Relaxed structures from a DFT study of interstitial Co in BaTiO3 (R3m)

They can include metastable forms and reference structures, such as a clean host or a free molecule. Learned potentials proposed many of the starting structures, and made any amorphous part.

A periodic cell (Ba12CoO36Ti12, charge -1), relaxed in DD-RSH-CAM with forces of up to 0.13 eV/Å left:
61
Lattice="-5.6797 6.5584 -4.6628 2.8399 8.198 4.6628 5.6797 6.5584 -4.6628" pbc="T T T"
Ba 0.071 9.81 -6.958
O 1.407 12.315 -6.938
O -0.017 14.731 -6.891
O 1.431 17.246 -6.892
O -2.842 9.8 -6.789
O -1.397 12.305 -6.803
Ti 0.143 13.191 -5.806
Ba -5.664 6.556 -4.662
Ba -0.028 6.569 -4.661
Ba 2.838 11.455 -4.705
O -2.849 6.567 -4.609
O 2.857 6.771 -4.643
O -1.392 9.007 -4.573
O 1.383 9.078 -4.634
O 4.329 9.073 -4.587
O -0.006 11.446 -4.573
O 1.39 13.901 -4.648
Ba 0.007 16.385 -4.645
O 2.849 16.383 -4.597
O -4.294 9.015 -4.524
O -1.43 13.967 -4.532
O 1.505 18.796 -4.536
Ba -2.818 11.471 -4.424
Ti 5.682 9.81 -3.604
Ti 0.024 9.859 -3.582
Ti 2.811 14.804 -3.505
Ti 2.904 4.875 -2.829
Ba 5.706 13.132 -2.767
O -2.832 3.324 -2.32
O -1.362 5.737 -2.34
O 0.04 8.131 -2.307
Ba -2.838 8.227 -2.313
Ba 2.846 8.256 -2.338
O 1.42 10.639 -2.295
O 4.214 10.685 -2.293
Ba -0.025 13.091 -2.314
O 2.832 13.089 -2.314
O 4.304 15.613 -2.285
O 1.447 5.715 -2.223
O -1.442 10.657 -2.25
O -2.86 13.066 -2.216
O -1.429 15.588 -2.243
O 1.37 15.585 -2.235
Ti -0.112 6.615 -1.266
Ti 2.857 11.512 -1.31
Ti 5.654 16.335 -1.272
Ti -2.864 11.482 -1.171
Ti 0.045 16.256 -1.119
Co 5.599 13.144 -0.282
O -1.393 7.332 -0.103
Ba 0.017 9.853 -0.059
O 0.022 4.856 0.027
O 1.496 7.401 0.036
O 4.06 12.171 0.007
O 1.338 12.32 0.016
O 2.838 9.769 0.06
O -1.402 12.308 0.068
Ti 2.889 8.237 1.066
Ti -0.005 13.033 1.122
Ba 2.8 11.43 2.317
O 1.388 9.058 2.375

A periodic cell (Ba12CoO36Ti12, charge -1, net moment 4 μB), relaxed in DD-RSH-CAM with forces of up to 0.18 eV/Å left:
61
Lattice="-5.6797 6.5584 -4.6628 2.8399 8.198 4.6628 5.6797 6.5584 -4.6628" pbc="T T T"
Ba 0.059 9.809 -6.971
O 2.853 9.846 -6.932
O 1.37 12.315 -6.889
O -0.007 14.741 -6.898
O 1.433 17.24 -6.89
O -2.872 9.835 -6.841
O -1.371 12.334 -6.798
Ti -2.82 8.131 -5.771
Ti 0.128 13.193 -5.829
Ba -0.032 6.574 -4.667
Ba 2.843 11.463 -4.723
O 2.851 6.748 -4.606
O 4.328 9.043 -4.585
O 1.387 9.093 -4.595
O 1.356 13.906 -4.646
Ba 0.019 16.386 -4.617
O 2.85 16.368 -4.601
O -2.864 6.468 -4.522
O -4.282 8.989 -4.531
O -1.361 9.057 -4.52
Ba -2.799 11.487 -4.458
O 0 11.462 -4.545
O 1.517 18.802 -4.535
Ti 5.681 9.79 -3.604
Ti 0.033 9.871 -3.599
Ti 2.811 14.802 -3.497
Ti 2.889 4.922 -2.855
Ba 5.732 13.126 -2.845
O -1.343 5.737 -2.307
Ba -2.836 8.22 -2.312
O 0.031 8.155 -2.304
Ba 2.851 8.253 -2.318
O 1.428 10.657 -2.272
O 4.228 10.679 -2.296
Ba -0.023 13.118 -2.327
O 2.851 13.074 -2.318
O 1.412 5.754 -2.21
O -1.454 10.68 -2.222
O -2.883 13.045 -2.225
O 1.369 15.575 -2.218
O 4.319 15.603 -2.244
Ti -0.082 6.642 -1.299
Ti 2.876 11.491 -1.323
Ti 5.692 16.343 -1.281
Ti -2.867 11.462 -1.197
Co 5.616 13.125 -0.377
O -1.367 7.325 -0.095
Ba 0.012 9.853 -0.056
O 0.029 4.809 0.044
O 1.465 7.389 0.014
O 2.825 9.778 0.04
O 4.051 12.2 0.013
O 1.336 12.301 0.04
Ba -2.815 14.735 0.001
O 4.232 7.405 0.104
O -1.399 12.291 0.103
Ti 2.932 8.261 1.086
Ti 0.01 13.053 1.061
O 4.147 8.976 2.346
Ba 2.808 11.446 2.309
O 1.364 9.039 2.381

A periodic cell (Ba12CoO36Ti12, net moment 1 μB), relaxed in DD-RSH-CAM with forces of up to 0.15 eV/Å left:
61
Lattice="-5.6797 6.5584 -4.6628 2.8399 8.198 4.6628 5.6797 6.5584 -4.6628" pbc="T T T"
O -2.85 9.828 -6.896
O 2.808 9.769 -6.875
O 1.443 12.244 -6.892
O 0.135 14.68 -6.853
O 1.474 17.218 -6.928
O -1.308 12.327 -6.837
Ti 0.091 13.046 -5.91
Ba 5.647 6.576 -4.654
Ba -2.79 11.508 -4.653
O -1.357 9.006 -4.589
O 1.457 8.952 -4.567
O -4.221 9.052 -4.573
O 0.071 11.405 -4.582
Ba 2.865 11.387 -4.628
O 1.513 13.878 -4.56
O 4.288 13.899 -4.58
O 2.874 16.267 -4.552
Ba 0.05 16.367 -4.638
O -2.906 6.453 -4.539
O 2.853 6.544 -4.527
O 4.404 9.071 -4.487
O -1.383 13.98 -4.512
Ti 5.792 9.874 -3.6
Ti 2.885 14.673 -3.641
Ti -0.081 9.836 -3.548
Co 1.403 7.329 -3.397
Ba -2.807 8.172 -2.359
Ba -0.02 13.069 -2.367
O -1.297 10.602 -2.338
O 2.849 13.053 -2.26
Ba 5.7 13.101 -2.316
O 1.309 15.6 -2.262
Ba 2.815 17.983 -2.303
O -1.341 5.732 -2.208
O 1.437 5.733 -2.202
O 0.018 8.137 -2.227
O 1.539 10.643 -2.225
O 4.305 10.714 -2.194
O 4.286 15.547 -2.232
O -1.41 15.65 -2.2
Ba 3.221 8.332 -2.075
Ti -0.06 16.44 -1.289
Ti 5.606 16.36 -1.261
Ti -0.025 6.496 -1.242
Ti -2.855 11.433 -1.159
Ti 2.862 11.399 -1.237
Ba 2.525 14.588 -0.247
Ba 0.06 9.789 -0.019
O 0.071 4.91 0.09
O 1.515 7.43 0.117
O 2.89 9.886 0.085
O -1.427 12.258 0.102
O 1.322 12.287 0.112
O 7.032 12.329 0.138
O 4.292 12.354 0.125
Ti -0.092 13.054 1.071
Ti 5.645 13.079 1.078
Ti 2.845 8.101 1.182
Ba 2.79 11.447 2.302
O 2.871 6.652 2.371
O 1.373 9.048 2.46

A periodic cell (Ba12CoO36Ti12, net moment 1 μB), relaxed in DD-RSH-CAM with forces of up to 0.15 eV/Å left:
61
Lattice="-5.6797 6.5584 -4.6628 2.8399 8.198 4.6628 5.6797 6.5584 -4.6628" pbc="T T T"
O -2.84 9.812 -6.897
O 2.82 9.776 -6.888
O 1.444 12.247 -6.896
O 1.472 17.214 -6.93
O -1.317 12.334 -6.839
O 0.114 14.679 -6.843
Ti 0.095 13.041 -5.908
Ba 5.653 6.574 -4.654
O 2.883 6.534 -4.555
O -4.22 9.049 -4.574
O -1.348 8.999 -4.584
O 1.462 8.985 -4.594
O 0.062 11.409 -4.581
Ba 2.869 11.391 -4.63
Ba -2.788 11.499 -4.647
O 1.507 13.879 -4.565
O 4.28 13.892 -4.568
O 2.874 16.259 -4.55
Ba 0.059 16.374 -4.636
O -2.889 6.459 -4.538
O 4.396 9.063 -4.481
O -1.396 13.991 -4.516
Ti 5.789 9.878 -3.603
Ti 2.885 14.661 -3.636
Ti -0.073 9.837 -3.546
Co 1.377 7.316 -3.387
Ba -2.815 8.178 -2.357
Ba -0.017 13.069 -2.366
O -1.297 10.61 -2.346
Ba 5.7 13.094 -2.315
Ba 2.82 17.983 -2.309
O -1.333 5.741 -2.212
O 1.439 5.684 -2.168
O -0.023 8.165 -2.194
O 1.539 10.63 -2.23
O 4.298 10.699 -2.192
O 2.846 13.06 -2.248
O 4.287 15.549 -2.224
O -1.412 15.646 -2.204
O 1.314 15.588 -2.249
Ba 3.215 8.324 -2.088
Ti -0.06 16.436 -1.285
Ti 5.61 16.367 -1.26
Ti -0.012 6.509 -1.248
Ti -2.856 11.431 -1.162
Ti 2.86 11.391 -1.233
Ba 2.537 14.594 -0.249
Ba 0.049 9.796 -0.011
O 0.062 4.906 0.099
O 1.514 7.431 0.104
O 2.888 9.892 0.069
O -1.42 12.265 0.099
O 1.337 12.296 0.104
O 7.032 12.322 0.142
O 4.293 12.364 0.124
Ti -0.08 13.053 1.068
Ti 5.649 13.092 1.082
Ti 2.838 8.103 1.184
Ba 2.792 11.45 2.306
O 2.865 6.656 2.363
O 1.376 9.052 2.445

A periodic cell (Ba12CoO36Ti12, charge +5, net moment 4 μB), relaxed in DD-RSH-CAM with forces of up to 0.19 eV/Å left:
61
Lattice="-5.6797 6.5584 -4.6628 2.8399 8.198 4.6628 5.6797 6.5584 -4.6628" pbc="T T T"
O 2.836 9.832 -6.952
O -1.42 12.188 -6.974
O 1.412 12.247 -6.96
O -0.017 14.576 -6.812
Ti 0.059 13.036 -5.946
Ti -2.65 8.247 -5.753
Ba 5.631 6.632 -4.654
Ba -2.838 11.469 -4.671
Ba 2.857 11.499 -4.691
O -2.887 6.479 -4.572
O -1.392 8.983 -4.583
O 1.396 9.04 -4.601
O 4.27 9.083 -4.563
O -0.004 11.373 -4.585
O 1.465 13.826 -4.563
O 2.85 6.489 -4.536
O -4.291 9.057 -4.485
O -1.511 13.838 -4.543
O 2.775 16.278 -4.548
Ba -0.005 15.865 -4.327
Ti 0.086 9.823 -3.653
Ti 5.672 9.892 -3.706
Ti 2.85 14.758 -3.63
Ti -2.851 5.016 -3.534
Ti 2.828 5.13 -3.414
Ba 5.664 13.543 -2.655
Ba 2.838 17.989 -2.383
O -1.416 5.748 -2.334
O 1.408 5.695 -2.341
O -0.001 8.131 -2.295
Ba 2.88 8.243 -2.325
Ba -2.878 8.253 -2.306
O 1.484 10.649 -2.267
Ba 0.021 13.055 -2.339
O 4.287 15.634 -2.284
O -1.547 10.703 -2.246
O 2.885 13.022 -2.241
O -1.442 15.536 -2.167
O 1.396 15.509 -2.184
O -0.062 17.82 -2.198
O 4.438 10.725 -2.09
O 6.913 10.77 -2.101
Ti -0.071 6.618 -1.345
Ti 5.676 16.502 -1.333
Ti -2.695 11.624 -1.229
Ti 2.681 11.563 -1.212
Co 5.669 11.472 -1.06
Ba -0.021 9.885 -0.066
Ba 2.887 14.766 -0.057
O -1.449 7.4 -0.029
O 1.425 7.399 -0.034
O 4.422 12.183 -0.032
O 6.915 12.174 -0.029
O -1.469 12.293 0.032
O 1.447 12.28 0.013
O 0.001 4.893 0.052
O 2.893 9.744 0.13
Ti 2.765 8.139 0.969
Ba 2.834 11.473 2.301
O 2.798 6.569 2.425
O 1.357 9.097 2.405

A periodic cell (Ba12CoO36Ti12, charge +1, net moment 2 μB), relaxed in DD-RSH-CAM with forces of up to 0.26 eV/Å left:
61
Lattice="-5.6797 6.5584 -4.6628 2.8399 8.198 4.6628 5.6797 6.5584 -4.6628" pbc="T T T"
O -2.847 9.799 -6.905
O 2.836 9.761 -6.882
O 1.453 12.244 -6.886
O 1.494 17.232 -6.894
O -1.302 12.331 -6.835
O 0.121 14.68 -6.839
Ti 0.116 13.035 -5.917
Ba 5.658 6.549 -4.655
Ba -2.782 11.499 -4.681
O -4.222 9.05 -4.571
O -1.34 9.02 -4.557
O 1.428 9.009 -4.562
Ba 2.885 11.407 -4.648
O 1.508 13.9 -4.569
O 4.262 13.918 -4.565
O 2.859 16.316 -4.58
Ba 0.066 16.384 -4.648
O -2.882 6.456 -4.545
O 2.858 6.541 -4.536
O 4.388 9.057 -4.488
O 0.056 11.407 -4.543
O -1.425 13.981 -4.485
Ti 2.882 14.704 -3.657
Ti 0.007 9.789 -3.601
Ti 5.774 9.859 -3.624
Co 1.345 7.332 -3.364
Ba -2.801 8.169 -2.37
Ba -0.009 13.085 -2.374
O 2.837 13.035 -2.257
Ba 5.698 13.093 -2.326
O 1.32 15.592 -2.257
Ba 2.82 17.983 -2.342
O 1.439 5.695 -2.174
O -1.321 5.752 -2.209
O -0.039 8.203 -2.184
O 1.524 10.625 -2.215
O -1.433 10.692 -2.238
O 4.288 10.688 -2.182
O -2.823 13.086 -2.209
O -1.42 15.617 -2.196
O 4.286 15.558 -2.226
Ba 3.252 8.32 -2.093
Ti 2.852 11.424 -1.263
Ti -2.809 11.451 -1.291
Ti 5.645 16.347 -1.287
Ti -0.067 16.418 -1.297
Ti -0.006 6.516 -1.248
Ba 2.537 14.584 -0.27
Ba 0.038 9.803 -0.018
O 0.054 4.897 0.106
O 1.509 7.413 0.125
O 2.881 9.816 0.117
O -1.413 12.267 0.114
O 1.352 12.282 0.096
O 4.289 12.347 0.118
O 7.042 12.312 0.13
Ti 2.845 8.172 1.112
Ti -0.072 13.046 1.054
Ti 5.652 13.079 1.063
Ba 2.804 11.465 2.3
O 1.375 9.027 2.459

A periodic cell (Ba12CoO36Ti12, charge +5, net moment 4 μB), relaxed in HSE06 with forces of up to 0.12 eV/Å left:
61
Lattice="-5.6797 6.5584 -4.6628 2.8399 8.198 4.6628 5.6797 6.5584 -4.6628" pbc="T T T"
O 0.056 14.807 -6.97
O 2.786 9.918 -6.883
O -1.283 12.35 -6.89
O 1.431 12.364 -6.934
Ti 0.098 13.121 -5.981
Ti 2.698 8.45 -5.829
Ba -2.447 11.253 -4.915
O -2.863 6.546 -4.615
Ba -0.095 6.576 -4.635
O 4.334 9.082 -4.635
O 0.107 11.397 -4.559
Ba 2.895 11.553 -4.624
O 1.405 13.997 -4.609
O 2.755 16.457 -4.641
Ba 2.809 21.244 -4.642
O 2.8 6.573 -4.471
O -1.283 9.003 -4.534
O 1.492 9.01 -4.501
O 4.139 14.025 -4.491
Ti 5.751 9.686 -3.599
Ti 0.073 9.829 -3.555
Ti 2.724 14.725 -3.626
Ba -2.772 8.188 -2.359
Ba 0 13.065 -2.363
Ba 2.814 18.036 -2.375
Ba -0.03 3.289 -2.331
Ba 2.9 8.197 -2.288
O 1.331 15.611 -2.256
O -0.026 17.974 -2.299
O -1.346 5.767 -2.217
O 1.449 5.769 -2.215
O 0.063 8.157 -2.169
O 1.39 10.644 -2.194
O -1.45 10.664 -2.218
O 4.126 10.742 -2.187
O 2.686 13.133 -2.219
O -1.464 15.532 -2.243
O 4.31 15.741 -2.184
Ba 5.184 13.349 -1.986
Ti 0.044 6.551 -1.303
Ti 2.745 11.427 -1.257
Ti -0.036 16.246 -1.269
Ti -2.694 11.377 -1.142
Ba 5.663 9.882 -0.08
Ba -0.004 9.781 0.04
O -1.463 12.315 0.039
O 1.41 2.484 0.053
O 4.241 7.411 0.072
O 2.774 9.751 0.118
O 1.306 12.313 0.138
O 6.936 12.434 0.087
O 0.146 5.016 0.229
O 4.187 12.322 0.174
O 1.398 7.267 0.286
Ti 3.004 8.202 1.067
Ti -0.004 13.111 1.063
Ti 5.58 12.931 1.192
Co 1.425 5.751 1.287
O 1.423 4.258 2.307
O 2.72 6.475 2.323
O 1.32 9.037 2.545

A periodic cell (Ba12CoO36Ti12, charge +2, net moment 3 μB), relaxed in HSE06 with forces of up to 0.13 eV/Å left:
61
Lattice="-5.6797 6.5584 -4.6628 2.8399 8.198 4.6628 5.6797 6.5584 -4.6628" pbc="T T T"
O -2.784 9.816 -6.867
O -1.395 12.247 -6.857
O 1.393 12.304 -6.926
O -0.005 14.689 -6.907
O 1.433 17.238 -6.885
Ti 0.107 13.119 -5.947
Co -1.376 10.615 -5.765
Ba 2.849 11.412 -4.725
Ba 0.031 16.372 -4.687
O -2.794 6.54 -4.625
O 2.901 6.482 -4.566
O -1.369 9.024 -4.609
O 1.398 9.009 -4.555
O 4.275 8.985 -4.568
O -0.007 11.408 -4.598
O 1.44 13.887 -4.614
O 4.218 13.907 -4.616
O 2.869 16.275 -4.592
O 1.448 18.828 -4.54
Ti 2.851 14.652 -3.66
Ti 5.646 9.777 -3.621
Ti 0.116 9.733 -3.524
Ba 3.211 17.806 -2.603
Ba -2.828 8.229 -2.407
Ba -0.021 13.047 -2.395
O -2.756 3.201 -2.262
O -1.404 5.756 -2.294
Ba 2.88 8.11 -2.327
O -0.015 8.188 -2.288
O 1.437 10.63 -2.277
O 2.852 13.043 -2.281
Ba 5.651 13.111 -2.341
O 1.419 15.557 -2.276
O 1.344 5.774 -2.199
O 4.21 10.638 -2.236
O -1.476 10.666 -2.244
O -2.851 13.057 -2.213
O 4.386 15.545 -2.248
O -1.348 15.598 -2.246
Ti -0.059 6.528 -1.317
Ti -2.827 11.449 -1.292
Ti 2.866 11.434 -1.31
Ti 0.061 16.251 -1.285
Ti 5.807 16.335 -1.285
Ba 2.911 14.728 -0.068
Ba 0.043 9.795 -0.048
Ba -2.786 14.701 -0.013
O 1.349 2.501 0.119
O -0.068 4.886 0.095
O 1.426 7.443 0.125
O 4.195 7.403 0.115
O 2.845 9.828 0.083
O -1.302 12.297 0.071
O 1.44 12.323 0.061
O 4.346 12.291 0.082
Ba 2.478 5.12 0.219
Ti 2.862 8.242 1.038
Ti 0.106 13.098 1.002
Ti 5.744 13.064 1.015
Ba 2.914 11.475 2.316
O 1.472 9.019 2.443

A periodic cell (Ba12CoO36Ti12, charge +2, net moment 1 μB), relaxed in HSE06 with forces of up to 0.14 eV/Å left:
61
Lattice="-5.6797 6.5584 -4.6628 2.8399 8.198 4.6628 5.6797 6.5584 -4.6628" pbc="T T T"
O 1.393 12.295 -6.929
O -0.025 14.662 -6.909
O 1.431 17.227 -6.885
O -2.732 9.855 -6.824
O -1.4 12.184 -6.818
Ti 0.1 13.094 -5.942
Co -1.359 10.611 -5.735
Ba 2.86 11.415 -4.718
Ba 0.025 16.366 -4.695
O 2.915 6.483 -4.55
O -2.783 6.551 -4.622
O 1.393 9.011 -4.568
O 4.271 8.985 -4.567
O -1.381 9.06 -4.636
O -0.035 11.4 -4.624
O 1.436 13.878 -4.608
O 4.218 13.907 -4.615
O 2.864 16.272 -4.599
O 1.451 18.828 -4.54
Ti 2.855 14.65 -3.662
Ti 5.641 9.774 -3.62
Ti 0.108 9.741 -3.542
Ba 3.184 17.82 -2.594
Ba -2.841 8.225 -2.396
Ba -0.019 13.058 -2.39
O -2.756 3.204 -2.264
O -1.406 5.758 -2.292
Ba 2.868 8.116 -2.33
O -0.031 8.187 -2.302
O 1.431 10.637 -2.287
O -1.478 10.668 -2.251
O 2.856 13.044 -2.272
Ba 5.66 13.106 -2.338
O -1.335 15.624 -2.253
O 1.424 15.563 -2.274
O 1.34 5.777 -2.201
O 4.21 10.633 -2.234
O -2.844 13.063 -2.215
O 4.382 15.54 -2.245
Ti -0.06 6.53 -1.317
Ti 2.868 11.435 -1.312
Ti -2.83 11.451 -1.298
Ti 0.073 16.274 -1.285
Ti 5.805 16.335 -1.29
Ba 0.042 9.794 -0.053
Ba 2.927 14.715 -0.06
Ba -2.78 14.709 -0.026
O 1.347 2.498 0.122
O -0.072 4.878 0.09
O 4.195 7.403 0.115
O 1.425 7.451 0.114
O 2.839 9.827 0.079
O -1.299 12.306 0.061
O 1.442 12.324 0.059
O 4.351 12.278 0.097
Ba 2.49 5.111 0.203
Ti 2.86 8.243 1.036
Ti 0.108 13.102 0.998
Ti 5.754 13.058 1.028
Ba 2.911 11.474 2.314
O 1.473 9.018 2.444

A periodic cell (Ba12CoO36Ti12, charge +1, net moment 2 μB), relaxed in HSE06 with forces of up to 0.18 eV/Å left:
61
Lattice="-5.6797 6.5584 -4.6628 2.8399 8.198 4.6628 5.6797 6.5584 -4.6628" pbc="T T T"
O -2.836 9.799 -6.906
O 2.838 9.77 -6.874
O 1.45 12.252 -6.888
O 0.105 14.696 -6.854
O 1.491 17.229 -6.895
O -1.315 12.327 -6.846
Ti 0.099 13.042 -5.917
Ba 5.666 6.552 -4.653
Ba -2.782 11.488 -4.674
O -2.874 6.466 -4.557
O -4.224 9.048 -4.576
O -1.341 9.009 -4.562
O 0.056 11.412 -4.551
Ba 2.88 11.419 -4.65
O 1.499 13.902 -4.567
O 4.268 13.916 -4.563
O 2.865 16.318 -4.572
Ba 0.07 16.39 -4.647
O 2.856 6.549 -4.522
O 1.434 8.996 -4.546
O 4.375 9.054 -4.505
O -1.417 13.97 -4.502
Ti 2.875 14.713 -3.658
Ti -0.005 9.788 -3.591
Ti 5.764 9.857 -3.624
Co 1.325 7.32 -3.329
Ba -2.813 8.17 -2.367
Ba -0.019 13.08 -2.376
O 2.835 13.037 -2.253
Ba 5.695 13.094 -2.329
O 1.339 15.579 -2.262
Ba 2.826 17.992 -2.337
O -1.326 5.749 -2.217
O 1.44 5.679 -2.17
O -0.048 8.212 -2.176
O 1.521 10.623 -2.211
O -1.418 10.683 -2.242
O 4.294 10.682 -2.189
O -2.823 13.074 -2.205
O -1.413 15.607 -2.199
O 4.285 15.556 -2.219
Ba 3.235 8.325 -2.12
Ti -0.008 6.522 -1.253
Ti 2.848 11.438 -1.27
Ti -2.819 11.46 -1.29
Ti -0.057 16.409 -1.295
Ti 5.651 16.352 -1.276
Ba 2.558 14.595 -0.262
Ba 0.033 9.806 -0.006
O 0.05 4.903 0.104
O 1.504 7.404 0.115
O 2.884 9.805 0.128
O -1.405 12.268 0.115
O 1.366 12.279 0.094
O 4.292 12.343 0.118
O 7.061 12.313 0.12
Ti 2.846 8.185 1.098
Ti -0.064 13.055 1.055
Ti 5.657 13.084 1.068
Ba 2.81 11.464 2.309
O 1.382 9.015 2.462

A periodic cell (Ba12CoO36Ti12, charge -1), relaxed in HSE06 with forces of up to 0.15 eV/Å left:
61
Lattice="-5.6797 6.5584 -4.6628 2.8399 8.198 4.6628 5.6797 6.5584 -4.6628" pbc="T T T"
O -2.851 9.73 -6.858
O 2.863 9.85 -6.921
O -1.449 12.261 -6.908
O 1.353 12.271 -6.915
O -0.03 14.659 -6.863
O 1.401 17.17 -6.935
Ti 0.066 13.089 -5.903
Ba 5.672 6.576 -4.655
O -2.854 6.542 -4.561
O 2.851 6.523 -4.569
O -1.385 9.009 -4.55
O 4.267 9.045 -4.588
O 1.408 9.052 -4.588
O -0.026 11.4 -4.569
Ba 2.851 11.51 -4.635
O 1.357 13.818 -4.614
O 2.812 16.354 -4.59
O -4.3 9.015 -4.549
O -1.476 13.902 -4.512
O 1.421 18.875 -4.526
Ba 0.043 16.03 -4.425
Ti -0.004 9.823 -3.61
Ti 5.689 9.913 -3.557
Ti -2.838 4.952 -3.522
Ti 2.844 5.012 -3.524
Ti 2.837 14.786 -3.494
Ba 5.672 13.46 -2.587
Ba 2.808 18.03 -2.351
Ba 0.044 3.289 -2.332
O 1.447 5.747 -2.261
O -1.334 5.757 -2.276
Ba -2.863 8.23 -2.298
O 0.042 8.18 -2.286
Ba 2.872 8.219 -2.326
O 4.255 10.633 -2.278
O -1.468 10.66 -2.261
O 1.478 10.671 -2.253
Ba -0.013 13.061 -2.285
O 2.896 13.092 -2.27
O -1.407 15.547 -2.203
O 1.367 15.553 -2.186
O 4.322 15.665 -2.222
Ti -0.057 6.615 -1.288
Ti -2.784 11.517 -1.181
Ti 2.79 11.534 -1.2
Ti -0.023 16.369 -1.184
Ti 5.708 16.497 -1.245
Co 5.668 11.543 -1.085
O -1.348 7.374 -0.055
Ba -0.005 9.892 -0.05
Ba 2.832 4.922 0.001
O -1.477 12.24 -0.016
O 1.485 12.239 -0.021
Ba 2.846 14.754 -0.003
O 0.021 4.885 0.09
O 1.476 7.446 0.06
O 2.907 9.783 0.109
O 4.246 12.335 0.13
Ti 2.85 8.198 1.075
O 2.766 6.52 2.422
O 1.396 9.089 2.424

A periodic cell (Ba12CoO36Ti12, charge +2, net moment 1 μB), relaxed in HSE06 with forces of up to 0.23 eV/Å left:
61
Lattice="-5.6797 6.5584 -4.6628 2.8399 8.198 4.6628 5.6797 6.5584 -4.6628" pbc="T T T"
O -1.412 12.321 -6.962
O 1.431 17.2 -6.951
O -2.728 9.763 -6.932
O 1.327 12.345 -6.866
O 2.989 9.877 -6.79
Ti -0.074 13.086 -5.982
Ba -2.839 11.407 -4.725
Ba 0.038 16.359 -4.722
O 2.905 6.557 -4.628
O -4.29 9.008 -4.561
O -1.418 8.982 -4.562
O 4.301 9.056 -4.632
O -0.113 11.435 -4.579
O 2.837 16.402 -4.58
O 1.455 18.888 -4.606
O -2.757 6.484 -4.549
O 1.335 9.057 -4.539
O 1.412 14.045 -4.545
O 4.196 13.972 -4.543
Ba 2.439 11.696 -4.429
Ti -0.051 9.773 -3.621
Ti 2.859 14.812 -3.633
Ti 5.769 9.716 -3.544
Ba 2.821 8.226 -2.404
Ba 5.658 13.054 -2.4
O 1.394 5.743 -2.269
Ba -2.815 8.11 -2.318
O 5.638 8.191 -2.308
O 4.202 10.667 -2.252
O -2.817 13.041 -2.275
Ba -0.022 13.101 -2.335
Ba 2.926 18.04 -2.343
O -0.03 8.11 -2.246
O -1.47 10.631 -2.235
O 1.426 10.673 -2.207
O 2.838 13.07 -2.203
O -1.269 15.524 -2.243
O 1.491 15.58 -2.212
O 4.352 15.638 -2.249
O -1.402 5.634 -2.149
Ti 0.091 6.537 -1.294
Ti -2.824 11.426 -1.318
Ti 2.85 11.45 -1.295
Ti 0.14 16.327 -1.284
Ti 5.769 16.254 -1.272
Co -1.363 4.058 -1.065
Ba -2.745 14.707 -0.072
O -0.073 4.827 0.011
O 4.214 7.342 0.043
O 2.859 9.692 0.045
Ba 0.023 9.803 -0.029
O 4.4 12.318 0.043
Ba 2.907 14.707 -0.014
O 1.434 7.306 0.056
O -1.308 12.283 0.111
O 1.461 12.269 0.123
Ti 2.845 8.079 0.996
Ti 0.094 13.06 1.033
Ti 5.796 13.092 0.997
Ba 3.232 11.233 2.036
O 1.428 8.999 2.388

A periodic cell (Ba12CoO36Ti12, charge +5, net moment 4 μB), relaxed in DD-RSH-CAM with forces of up to 0.12 eV/Å left:
61
Lattice="-5.6797 6.5584 -4.6628 2.8399 8.198 4.6628 5.6797 6.5584 -4.6628" pbc="T T T"
O 2.845 9.851 -6.964
O -1.432 12.191 -6.98
O 1.414 12.235 -6.964
O -2.829 9.77 -6.88
O -0.023 14.571 -6.821
Ti 0.064 13.025 -5.954
Ba 2.842 11.477 -4.666
O 4.228 13.947 -4.688
O 2.856 6.542 -4.572
O -1.415 9.011 -4.628
O 1.377 9.04 -4.624
O 4.269 9.088 -4.562
O -0.027 11.384 -4.607
O 1.469 13.81 -4.574
O -2.845 6.504 -4.549
O -4.294 9.06 -4.481
O 2.773 16.257 -4.534
Ba -0.004 15.838 -4.334
Ti 0.001 9.803 -3.711
Ti 5.672 9.886 -3.699
Ti 2.856 14.719 -3.633
Ti -2.833 4.943 -3.486
Ti 2.832 5.184 -3.439
Ba 5.686 13.529 -2.668
O 1.411 5.729 -2.352
Ba 2.837 17.961 -2.39
O -1.417 5.729 -2.32
O -0.021 8.124 -2.303
Ba -2.878 8.239 -2.314
Ba 2.862 8.274 -2.328
O -1.551 10.68 -2.254
O 1.497 10.668 -2.257
Ba -0.011 13.032 -2.346
O 4.309 15.637 -2.279
O 2.894 13.039 -2.23
O -2.891 13.091 -2.233
O 1.382 15.499 -2.179
O -1.332 15.648 -2.151
O 4.433 10.745 -2.071
O 6.912 10.757 -2.079
Ti -0.072 6.612 -1.351
Ti 5.678 16.487 -1.316
Ti -2.693 11.608 -1.224
Ti 2.662 11.554 -1.207
Ti 0.061 16.189 -1.085
Co 5.673 11.479 -1.044
Ba -0.024 9.88 -0.083
Ba 2.88 14.762 -0.057
Ba -0.012 0.061 -0.035
Ba 2.822 4.939 0.024
O 1.443 7.43 -0.018
O 4.443 12.181 0.015
O 6.925 12.203 -0.036
O -1.456 12.294 0.037
O 1.433 12.292 0.042
O 0.01 4.894 0.06
O 4.159 7.301 0.127
O 2.874 9.768 0.097
Ti 2.785 8.192 0.991
Ba 2.848 11.444 2.314
O 1.376 9.105 2.406
